{"compound": "Sn3SSe4Te", "space_group": "P3m1", "method": "r2SCAN", "remark": "doubtful: it includes the strain energy of another functional's geometry", "E_form [eV atom⁻¹]": -0.35}
{"compound": "PtNi", "space_group": "#166", "method": "TPSS", "remark": "doubtful: it includes the strain energy of another functional's geometry", "E_form [eV atom⁻¹]": -0.04, "expt.": "PtNi (P4/mmm): formation enthalpy -19 kJ/mol (298 K, calorimetry)"}
{"compound": "Pb6S3SeTe2", "space_group": "#12", "method": "r2SCAN", "remark": "doubtful: it includes the strain energy of another functional's geometry", "E_form [eV atom⁻¹]": -0.61}
{"compound": "ZrSiC2", "space_group": "#156", "method": "revPBE", "remark": "doubtful: it includes the strain energy of another functional's geometry", "E_form [eV atom⁻¹]": -0.07}
{"compound": "Y2Sc2Al3N7", "space_group": "R-3m", "method": "PET-MAD-S 1.6 (machine-learned potential)", "E_form [eV atom⁻¹]": -1.66}
{"compound": "Fe2CoPt", "space_group": "#65", "method": "PBEsol", "E_form [eV atom⁻¹]": -0.06}
{"compound": "Sc2O2S", "space_group": "I4/mmm", "method": "SevenNet-0 (machine-learned potential)", "E_form [eV atom⁻¹]": -2.94, "expt.": "Sc2O2S (hexagonal, P63/mmc): formation enthalpy -1828 kJ/mol (298 K)"}
{"compound": "PbS", "space_group": "#63", "method": "PET-OMat-S (machine-learned potential)", "remark": "doubtful: it includes the strain energy of another functional's geometry", "E_form [eV atom⁻¹]": -0.51, "expt.": "PbS (Fm-3m): formation enthalpy -100 kJ/mol (298 K)"}
{"compound": "Ta3WSi2", "space_group": "#5", "method": "PET-MAD-S 1.6 (machine-learned potential)", "E_form [eV atom⁻¹]": -0.50}
{"compound": "CuGaOS", "space_group": "#156", "method": "PBEsol", "E_form [eV atom⁻¹]": -0.75}
{"compound": "Ni2Sn", "space_group": "#194", "method": "r2SCAN", "E_form [eV atom⁻¹]": -0.11}
{"compound": "Ta3WSi4C8", "space_group": "#119", "method": "PBE", "remark": "doubtful: it includes the strain energy of another functional's geometry", "E_form [eV atom⁻¹]": 0.26}
{"compound": "Hf2Ru5N7", "space_group": "C2/m", "method": "PBE", "remark": "doubtful", "E_form [eV atom⁻¹]": -0.01}
{"compound": "Hf3SnO8", "space_group": "#121", "method": "r2SCAN", "E_form [eV atom⁻¹]": -3.25}
{"compound": "W2SSe3", "space_group": "P3m1", "method": "rev-vdW-DF2", "E_form [eV atom⁻¹]": -0.64}
{"compound": "FeCuBC", "space_group": "Amm2", "method": "PBEsol", "remark": "not the ground state", "E_form [eV atom⁻¹]": 0.33}